PET-OMAD-S (machine-learned potential) gives ordered Ge0.75Si0.25 (P3m1) (remark: without LO-TO splitting) a maximum zone-center phonon frequency (no LO-TO splitting) of 386 cm-1.

HSE06 predicts that a two-dimensional crystal of chromium(III) oxide chloride (+0.8% biaxial strain in its plane) has a net magnetization of 1.0 μB/atom.

PBEsol gives Re3As2S3 (P-62m) an E_f of 0.2 eV/atom.

PET-OMAD-S (machine-learned potential) predicts that Ga2AlN3 (P3m1) has a volume per atom of 11 A^3/atom.

HSE06 predicts that K3PBr6 (Fm-3m) (at 1 GPa) has a theoretical bandgap of 3.2 eV.

PBE predicts that Al6TaTi (P4/mmm) (-1% biaxial strain in the (001) plane) has a length of lattice vector a of 3.811 Å, a c lattice constant of 8.657 Å, a crystal density of 5.162 g/cm³, a mean distance to the closest neighbouring atom of 2.694 Å, a shortest bond length from Al to its first coordination sphere of 2.694 Å and a maximum distance from Al to its first-shell neighbors of 2.892 Å.

PET-OMAD-S (machine-learned potential) predicts that NbZrHf2N4 (Cmmm) has a minimum optical phonon frequency ω_min at the Γ point (imaginary modes negative) of 61.73 cm-1.

GLLB-SC predicts that GeTiO4 (Pmn21) has a theoretical bandgap of 3.7 eV.

PBE+D3(BJ) gives Na5NF2 (P4/mmm) (at 12 GPa) a length of lattice vector a of 4.000 Å, a c lattice constant of 6.541 Å, a crystal density of 2.650 g/cm³, a mean distance to the closest neighbouring atom of 2.137 Å and a N-site bond length averaged over the 12 nearest neighbours of 2.637 Å.

PBE+D3(BJ) gives AlB2N2P (Cm) (-1% biaxial strain in the (001) plane) a strain-induced change in total energy of 1.603 meV per atom and a mean in-plane stress (negative in compression) of -1.797 GPa.

MEAM (force field) predicts that Mn2FeCo (Pmm2) (-1% uniaxial strain along [001]) has a strain-induced change in total energy of 0.529 meV per atom and a uniaxial tensile stress (negative in compression) of -1.426 GPa.

HSE06@PBE predicts that CaF2 (Fm-3m) (+1% uniaxial strain along [001]) has a theoretical minimum direct band gap of 9.725 eV. Experimentally, unstrained CaF2 (Fm-3m) has a smallest direct gap of 12.1 eV (far-UV reflectance).

PBEsol predicts that niobium monoarsenide (I41md) (-1.2% biaxial strain in the (001) plane) has a volume per atom of 17 A^3/atom. In experiments on unstrained NbAs (I41md), the volume is 17.39 Å³/atom (diffraction).

PET-OMat-S+D3(BJ) (machine-learned potential) predicts that TiSiC2 (P63mc) has an incompressibility of 185 GPa.

PBEsol+D3(BJ) gives Zn5S3Se2 (R3m) a volume per atom of 20 A^3/atom.

PBE gives Ga3Al2PAs4 (R3m) a minimum optical phonon frequency ω_min at the Γ point (imaginary modes negative) of 46.60 cm-1.

WC predicts that InLi2Mg (Fm-3m) has an electronic DOS in a window of about ±0.2 eV centered on the Fermi energy of 0.303 states/eV per atom and an average Fermi velocity of 9.986 10⁵ m/s.

Stillinger-Weber (force field) predicts that Zn5S3SeTe (C2221) has an incompressibility of 81 GPa.

PBE predicts that cotunnite-type calcium dihydride (+2.25% shear strain between [001] and [100]) has a mean distance to the closest neighbouring atom of 2.290 Å, a shortest bond length from Ca to its first coordination sphere of 2.233 Å and a maximum distance from Ca to its first-shell neighbors of 2.641 Å.

Stillinger-Weber (force field) predicts that ordered Cd0.5Hg0.5Te (P-4m2) (+2% biaxial strain in the (100) plane) (remark: without LO-TO splitting) has a maximum zone-center phonon frequency (no LO-TO splitting) of 190 cm-1.

PET-MAD-S 1.6 (machine-learned potential) gives HfSi3C2Ge2 (Cmm2) (remark: without LO-TO splitting) a maximum zone-center phonon frequency (no LO-TO splitting) of 745 cm-1.

PBE gives ordered Ga0.75In0.25Bi (Cm) a Bi-site bond length averaged over the 4 nearest neighbours of 2.838 Å.

GFN1-xTB (tight binding) gives PtZr3S8 (R-3m) a hole conductivity effective mass (directional harmonic mean) of 1.267 m_0.

r²SCANh predicts that SnZrPb2Se6 (Cm) has a theoretical minimum direct band gap of 1.585 eV.